Simulation summary

[r2SCAN+rVV10] LiSbS2 in Cmc21: magnetic moment = 0.00 μB/atom
[r2SCAN+rVV10] Ca4SbBr5 in Immm: formation energy = -2.01 eV/atom
[r2SCAN] Ba2TbSbO6 in Fm-3m: formation energy = -2.95 eV/atom
[r2SCAN] B2 TiPt: volume = 15.8 Å³/atom [experiment: volume 16.26 Å³/atom (diffraction)]
[PBEsol] vanadium cobalt boride V2CoB in Cmcm: formation energy = -0.43 eV/atom
[r2SCAN] intermetallic La2Al in I4/mcm: density = 5.64 g/cm³, cohesive energy = 4.08 eV/atom, states at Fermi level = 0.99 per eV per atom
[r2SCAN] lithium silicide LiSi8 in P-6m2: formation energy = 0.06 eV/atom
[optB86b-vdW] rhombohedral Sb2Te3 in R-3m: density = 6.38 g/cm³, energy above competing phases = -30 meV/atom [experiment: density 6.5 g/cm³ (300 K)]